GeO₈SiSn₂ [I-4m2, no. 119] by r2SCAN+D3(BJ)-ATM -> computed band gap 2.59 eV
Cs2KYCl6 [Fm-3m], on the lattice of Cs2KScCl6 by GGA-PBEsol -> computed band gap 5.14 eV
KS₂Sb [C2/c, no. 15] by HSE06 -> computed band gap 2.29 eV; vs experiment: band gap = 1.67 eV (polycrystal, 300 K, database entry flagged as not calculated)
Al₂Hf [Cmmm, no. 65] by HSE06 -> computed band gap 0.00 eV
GaAlBP3 [C2221], on the lattice of GaAlBAs3 by DD-RSH-CAM -> computed band gap 2.07 eV
FH₂K₂Na [Cmcm, no. 63] by HSE06 -> computed band gap 4.67 eV
As₂CaO₈Pt [C2/m, no. 12], +2% biaxial strain in (001), no Poisson relaxation by PBE0 -> computed band gap 3.89 eV
BaCu₄Pt₂ [I4/mmm, no. 139] by HSE06 -> computed band gap 0.00 eV
MgO₆TeTi [P312, no. 149] by DD-r2SCANH -> computed band gap 5.08 eV
CoLaSn₅ [P4/mmm, no. 123] by HSE06 -> computed band gap 0.00 eV
YRh3P [I4mm] by HSE06 -> computed band gap 0.00 eV
WCuAl [P4/nmm] by GGA-PBEsol -> computed band gap 0.00 eV